Calculated properties

With DFT (LDA), we obtain for monoclinic In7BP6As2 in Pm, #6 a volume of 23.4 Å³ per atom. Calculations on monoclinic ordered Ge0.25Si0.75O2 in C2, #5 with rigid-ion Morse (force field) yield a volume of 14.5 Å³ per atom. With DFT (LDA), we obtain for GaAlP2 in R3m a volume of 19.9 Å³ per atom. Calculations on orthorhombic intermetallic YNiSn in Pnma, #62 with DFT-PBE yield a volume of 20.4 Å³ per atom. In the lab, YNiSn (Pnma) shows a volume of 20.23 Å³/atom (diffraction). Calculations on monoclinic tungsten diphosphide (+2.4% axial strain in the [001] direction) with DFT (LDA) yield a volume of 14.4 Å³ per atom. Measurements on unstrained WP2 (C2/m) find a volume of 14.60 Å³/atom (diffraction). Calculations on spinel copper(II) gallate with SevenNet-l3i5 (machine-learned potential) (remark: not the ground state) yield a volume of 10.7 Å³ per atom. With MACE-MPA-0 (machine-learned potential), we obtain for rock-salt BaS in Fm-3m a volume of 33.8 Å³ per atom. As measured, it has a volume of 32.58 Å³/atom (diffraction). Calculations on trigonal Al3As2Sb in P3m1, #156 (+0.5% equibiaxial strain in (10-10)) with r²SCAN+rVV10 yield a volume of 25.0 Å³ per atom. Calculations on Rh2O3(II)-type indium oxide (-1.5% equibiaxial strain in (100)) with PET-MAD-S 1.6 (machine-learned potential) yield a volume of 12.2 Å³ per atom. When unstrained In2O3 (R-3c) is measured, the volume is 12.61 Å³/atom (diffraction). Calculations on CoAl3 in Pm-3m with DFT-r2SCAN yield a volume of 13.3 Å³ per atom. Calculations on orthorhombic Hf2CSi in Pmmn, #59 (at a pressure of 3 GPa) with DFT-r2SCAN yield a volume of 15.4 Å³ per atom. With DFT (LDA), we obtain for rhombohedral SnO2 (tin dioxide) in R32, #155 a volume of 24.8 Å³ per atom. Experiment gives SnO2 (P42/mnm) a volume of 11.92 Å³/atom (diffraction). With DFT (LDA), we obtain for Mo2SSeTe2 in P3m1 a volume of 20.7 Å³ per atom. With DFT-PBE, we obtain for monoclinic ordered Sn0.5Si0.5O2 in C2, #5 (+0.5% axial strain in the [010] direction) a volume of 18.5 Å³ per atom. With SevenNet-0+D3(BJ) (machine-learned potential), we obtain for Ba2ZrTiO6 in P4/mmm (-3% biaxial strain in the (110) plane) a volume of 13.5 Å³ per atom. With MACE-MPA-0 (machine-learned potential), we obtain for monoclinic GeSi2O6 in C2, #5 (+2.4% axial strain in the [001] direction) a volume of 13.8 Å³ per atom. With DFT-r2SCAN, we obtain for Mo2CrN3 in Cmc21 (+1.2% biaxial strain in the (001) plane) a volume of 9.5 Å³ per atom. With DFT-PBE, we obtain for trigonal ordered In0.5Al0.5P in P3m1, #156 a volume of 23.5 Å³ per atom. With DFT-r2SCAN, we obtain for ThO2 in I41/amd a volume of 19.8 Å³ per atom. As measured, ThO2 (Fm-3m) has a volume of 14.57 Å³/atom (diffraction). With DFT-PBEsol, we obtain for orthorhombic KScHf2O6 (potassium scandium hafnium oxide) in Amm2, #38 a volume of 13.5 Å³ per atom. Calculations on cubic intermetallic ThPt3 in Pm-3m, #221 with DFT (LDA) yield a volume of 17.9 Å³ per atom. With PET-MAD-S 1.6 (machine-learned potential), we obtain for ScInN2 in P4/mmm (+0.5% uniaxial strain along [110]) a volume of 12.0 Å³ per atom. Calculations on FeCo7 in Fmmm (-3% biaxial strain in the (010) plane) with DFT-PBE yield a volume of 10.8 Å³ per atom. With PET-OMat-S (machine-learned potential), we obtain for monoclinic WAs2 (tungsten diarsenide) in C2/m, #12 (-2.4% equibiaxial strain in (010)) a volume of 17.0 Å³ per atom. With PET-OMat-S (machine-learned potential), we obtain for trigonal Hg2AsI in P3m1, #156 a volume of 31.3 Å³ per atom. Calculations on monoclinic intermetallic LaY3Pt4Bi4 in Cm, #8 with DFT-PBEsol yield a volume of 25.1 Å³ per atom. Calculations on orthorhombic ordered Sn0.25Ge0.25Si0.5O2 in Imm2, #44 (at a pressure of 5 GPa) with PET-MAD-S 1.6 (machine-learned potential) yield a volume of 9.1 Å³ per atom. With SevenNet-0 (machine-learned potential), we obtain for rhombohedral intermetallic Ru2CoNiPt4 in R-3m, #166 a volume of 14.1 Å³ per atom. With MACE-MPA-0 (machine-learned potential), we obtain for tetragonal ordered PbHf0.5Zr0.5O3 in I4/m, #87 a volume of 14.4 Å³ per atom. Calculations on monoclinic ordered GeS0.2Se0.2Te0.6 in Cm, #8 (+1% axial strain in the [010] direction) with DFT-PBE yield a volume of 25.8 Å³ per atom. With DFT (LDA), we obtain for hexagonal AlB3As4 in P-6m2, #187 a volume of 19.6 Å³ per atom. Calculations on orthorhombic Mg6SeSTe4 in C222, #21 with DFT-r2SCAN yield a volume of 30.3 Å³ per atom.